{"formula": "TiAl5", "sg": "C2/m", "case": "Ga substituting for Al (site 1 of 3), 1 in 30", "xc": "DFT-HSE06", "energy of substitution [eV]": 0.1}
{"formula": "Pt3SeS5", "sg": "Cm", "case": "sheet, 2 layers", "xc": "rVV10", "remark": "doubtful", "average electron effective mass [mₑ]": 0.38}
{"formula": "Y3Ni2Zn", "sg": "P4/mmm, No. 123", "case": "neutral H in an interstitial position (H_i), 24-atom cell, μi = μi(pure element)", "xc": "DFT-PBEsol", "E_f [eV]": -0.6}
{"formula": "Nb2O5", "sg": "P2_1/m, No. 11", "xc": "rev-vdW-DF2", "formation energy from the elements [eV/atom]": -2.8, "expt.": "Nb2O5 (phase not stated): formation enthalpy -463.2 kcal/mol (298 K)"}
{"formula": "3R β-CuCNS", "sg": "R3m, No. 160", "case": "Cd-for-Cu substitution (CdCu), dopant: Cd, 12.5%", "xc": "r²SCAN+D3(BJ)", "calculated widest band gap in the vicinity of the Fermi level [eV]": 1.465, "calculated HOMO-LUMO gap [eV]": 0.000, "expt.": "undoped CuCNS (beta, hexagonal (rhombohedral), R3m): band gap 3.6 eV (powder, UV-visible absorption)"}
{"formula": "Sc2SbBi", "sg": "P63/mmc", "case": "Cd substituting for Sc, 1 in 16", "xc": "N12", "density of states within about 0.4 eV of the Fermi energy [states/eV per atom]": 0.343}
{"formula": "NaO2", "sg": "Pa-3, No. 205", "case": "(110) slab, 7.7 Å thick film", "xc": "DFT-HSE06", "electron affinity [eV]": 2.7}
{"formula": "GdAg2", "sg": "I4/mmm, No. 139", "case": "(110) slab, 13.0 Å thick film", "xc": "MACE-MPA-0 (machine-learned potential)", "E_surf [J/m2]": 0.8}
{"formula": "Li4OsH6", "sg": "R-3c", "case": "Rh substituting for Os, 1 in 4", "xc": "MS1", "energy of substitution [eV]": 0.4}
{"formula": "SbInSeTe2", "sg": "R3m, No. 160", "case": "two-dimensional crystal, 2-layer", "xc": "PBE0@PBE", "calculated lowest direct band-gap energy E_dir [eV]": 1.491}
{"formula": "WTiC2", "sg": "P31m", "case": "Mn substituting for Ti (3-fold site), 1 in 9", "xc": "BEEF-vdW", "remark": "doubtful: it includes the strain energy of another functional's geometry", "energy of substitution [eV]": 1.0}
{"formula": "gamma-Ni2SiO4", "xc": "r²SCAN+rVV10", "largest single-site spin moment (m_max) [Bohr magnetons]": 1.681, "expt.": "Ni2SiO4 (Pnma): ordered moment 2.08 μB (for Ni, 2 K, neutron powder diffraction)"}
{"formula": "ordered BaSe0.5Te0.5", "sg": "R-3m, No. 166", "case": "Bi-for-Te substitution (BiTe), 1 of 7 replaced", "xc": "DFT-r2SCAN", "a-axis lattice constant [Å]": 4.836, "c [Å]": 23.96, "mean distance between the dopant and its 6 nearest neighbours [Å]": 3.545, "lattice volume change on a per-atom basis [%]": 0.518}
{"formula": "CoPTe", "sg": "P2_1/c, No. 14", "case": "(110) slab, 12.2 Å thick film", "xc": "DFT-PBEsol", "WF [eV]": 4.6}
{"formula": "K2MgCl2I2", "sg": "I4/mmm", "case": "Te substituting for Cl, 1 in 10", "xc": "DFT-HSE06", "energy of substitution [eV]": 3.3}
{"formula": "ordered Cd0.875Zn0.125S", "sg": "Imm2, No. 44", "case": "neutral S-site vacancy (VS) (next to 5 Cd and 1 Zn), 32-atom cell, μi = μi(pure element)", "xc": "DFT-r2SCAN", "E_f [eV]": 2.3}
{"formula": "ordered Zr1.5Ti1.5Sn", "sg": "Pm, No. 6", "xc": "LAK", "calculated Eg [eV]": 0.0}
{"formula": "Fe5Al3", "sg": "Im-3m", "xc": "DFT-r2SCAN", "density of states within about 0.4 eV of the Fermi energy [states/eV per atom]": 0.775, "spin polarization P close to the Fermi level [%]": -53.75, "largest single-site spin moment (m_max) [Bohr magnetons]": 2.766}
{"formula": "Ca7In3O2", "sg": "Cmmm", "case": "neutral O vacancy, 24-atom cell, from the pure elements", "xc": "MACE-MPA-0 (machine-learned potential)", "E_f [eV]": 6.5}
{"formula": "Sc2Cu2Zn", "sg": "P4/mbm, No. 127", "case": "(100) slab, 10.5 Å thick film", "xc": "WC", "remark": "doubtful: it includes the strain energy of another functional's geometry", "E_surf [J/m2]": 1.6}
{"formula": "Rb2ReI6", "sg": "Fm-3m, No. 225", "xc": "DFT (LDA)", "remark": "not the ground state", "magnetic moment [μB per atom]": 0.3}
{"formula": "ZnInAsTe", "sg": "R3m", "case": "(11-20) surface, 8.6 Å film", "xc": "r²SCAN+rVV10", "ionisation energy [eV]": 5.3}
{"formula": "celestine (SrSO4)", "sg": "Pnma, No. 62", "case": "(001) slab, 3.4 Å thick film", "xc": "HSEsol", "electron affinity [eV]": 1.9}
{"formula": "NiSn", "sg": "P6/mmm, No. 191", "case": "(10-10) slab, 10.6 Å thick film", "xc": "MACE-MPA-0 (machine-learned potential)", "E_surf [J/m2]": 1.0}